First-principles data

| Compound | Symmetry | Theory | Remark | V/N [Å^3/atom] | experiment |
|---|---|---|---|---|---|
| Ba3As2O2Se6 | P-3m1 | r2SCAN meta-GGA | - | 29.3 | - |
| La3YSb3Bi | Immm | DFT (PBEsol) | - | 32.8 | - |
| Cd2Sn4Te5S | Cmmm | PET-OMat-S (machine-learned potential) | - | 30.7 | - |
| In6Pt2PrLaMg2 | Pmm2 | DFT (PBEsol) | - | 22.4 | - |
| Al2Cu2STe3 | C2 | DFT (PBEsol) | - | 24.4 | - |
| Sr3CaS4 | P4/mmm | DFT (PBEsol) | - | 25.6 | - |
| WMoTiO9 | P4mm | DFT (PBEsol) | - | 14.0 | - |
| Hf2YCa3As6 | C2/m | MACE-MPA-0 (machine-learned potential) | - | 23.8 | - |
| Ru2Mo3Nb4 | P-3m1 | DFT (PBEsol) | - | 15.8 | - |
| PbMo3O8 | Immm | DFT (PBEsol) | doubtful | 12.3 | - |
| SnIrFe6 | C2/m | HSE06 hybrid DFT | - | 13.8 | - |
| TiHf2Ge2 | P4/mbm | SevenNet-l3i5 (machine-learned potential) | - | 18.2 | - |
| Ga3BNP3 | Cm | MACE-MPA-0 (machine-learned potential) | - | 15.9 | - |
| GeBiTe3 | C2/m | PET-OMat-S (machine-learned potential) | - | 32.5 | - |
| Pb5STe2Se2 | Imm2 | r2SCAN meta-GGA | - | 31.1 | - |
| CsTlTe | P3m1 | DFT (PBEsol) | - | 43.7 | - |
| ordered Mg0.4Zn0.6S | C2 | HSE06 hybrid DFT | - | 21.0 | - |
| Ta2Nb5TiC6 | Amm2 | r2SCAN meta-GGA | - | 12.4 | - |
| V2ZrCaO8 | I-4m2 | DFT (PBEsol) | - | 12.5 | - |
| Cu4Pd2AuSn | Amm2 | HSE06 hybrid DFT | - | 14.5 | - |
| Pb4STe3 | C2/m | HSE06 hybrid DFT | - | 32.4 | - |
| Ga2Te3Se2 | C2/m | r2SCAN+D3(BJ) | - | 29.2 | - |
| Sc6Ge2PTe3 | C2/m | DFT (PBEsol) | - | 22.0 | - |
| FeTlBr4 | Pnna | DFT (PBEsol) | not the ground state | 32.5 | volume = 33.91 Å³/atom (diffraction) |